First-principles data

formula; space group; case; theory; remark; result; lab value
Ga4Se3S; P3m1, trigonal; -4.5% (0001) biaxial strain, out-of-plane dimension fixed; r²SCAN+rVV10; -; hole mass (harmonic mean over directions) 0.380 m_e; -
MgZn2O3; Imm2; -1% uniaxial strain along [010]; PBE; -; "energy relative to the unstrained cell 0.485 meV/atom; uniaxial stress, positive in tension -1.182 GPa"; -
RbCs5Br6; P-3m1, trigonal; using the Cs5RbCl6 cell parameters; HSE06@PBE; -; calculated smallest direct gap 5.872 eV; -
AlBN2; P3m1; -; PBE+D3; -; volume 8.2 Å³/atom; -
BAlAsSb; Pmm2; -; MACE-MPA-0 (machine-learned potential); -; formation energy 0.10 eV/atom; -
magnesium chromite; I4_1/amd, tetragonal; -; revPBE; -; largest spin moment on one atom 2.380 μB; ordered moment = 2.08 μB (for Cr, neutron diffraction)
Pt4GeSi3; Pm; -; PBE; doubtful: it includes the strain energy of another functional's geometry; formation energy -0.60 eV/atom; -
lithium aluminum selenide; R3m, rhombohedral; -; GW (G₀W₀@PBE); -; calculated smallest direct gap 2.321 eV; LiAlSe2 (Pna21): band gap = 3.6 eV (powder, optical band gap)
Ta2Ti4CN; P-3m1, trigonal; -; PBE; -; volume 14.2 Å³/atom; -
HgBaO2; R-3m, rhombohedral; -; PBE+D3(BJ); -; calculated smallest direct gap 2.844 eV; -
Fe4SbP; P4mm; -; PW91; -; "density of states within about 0.4 eV of the Fermi level 0.948 states/eV per atom; largest spin moment on one atom 2.408 μB"; -
AlB3As4; Imm2, orthorhombic; -; PBE+D3(BJ); -; volume 19.1 Å³/atom; -